First-principles data

Si2CN4 (space group No. 41), -1.2% uniaxial strain along [100] by HSE (remark: without LO-TO splitting) -> highest-frequency Γ mode without LO–TO splitting 2357 cm^-1
Pt5Au (space group No. 65) by r²SCAN (remark: without LO-TO splitting) -> highest-frequency Γ mode without LO–TO splitting 181 cm^-1
WVRh6 (space group No. 187) by MACE-MPA-0 (machine-learned potential) (remark: without LO-TO splitting) -> highest-frequency Γ mode without LO–TO splitting 244 cm^-1
ordered Mg0.25Hg0.25Zn0.5S (space group No. 160), +1.2% biaxial strain in the (0001) plane by HSE (remark: without LO-TO splitting) -> highest-frequency Γ mode without LO–TO splitting 374 cm^-1
GeHfO3 (space group No. 11) by PET-OMAD-S (machine-learned potential) (remark: without LO-TO splitting) -> highest-frequency Γ mode without LO–TO splitting 665 cm^-1
CoFeO3 (space group No. 161) by SevenNet-0 (machine-learned potential) (remark: without LO-TO splitting) -> highest-frequency Γ mode without LO–TO splitting 510 cm^-1
CuBiS2 (space group No. 122) by PET-OMAD-S+D3(BJ) (machine-learned potential) (remark: without LO-TO splitting) -> highest-frequency Γ mode without LO–TO splitting 305 cm^-1
RbPtH2 (space group No. 63) by r²SCAN (remark: without LO-TO splitting) -> highest-frequency Γ mode without LO–TO splitting 1717 cm^-1
RhPt (space group No. 221) by MACE-MPA-0 (machine-learned potential) (remark: without LO-TO splitting) -> highest-frequency Γ mode without LO–TO splitting 161 cm^-1
RhCuGa2 (space group No. 119) by HSE (remark: without LO-TO splitting) -> highest-frequency Γ mode without LO–TO splitting 213 cm^-1
wurtzite CdS (space group P63mc), -2.25% uniaxial strain along [1-100], other dimensions held by DFT-LDA (remark: without LO-TO splitting) -> highest-frequency Γ mode without LO–TO splitting 324 cm^-1 [measured: CdS (F-43m): highest zone-centre phonon 246 cm⁻¹ (film, 4.1 nm, 100 K, in situ resonant Raman)]
ScNb2Si2 (space group No. 127) by PET-MAD-S 1.6 (machine-learned potential) (remark: without LO-TO splitting) -> highest-frequency Γ mode without LO–TO splitting 436 cm^-1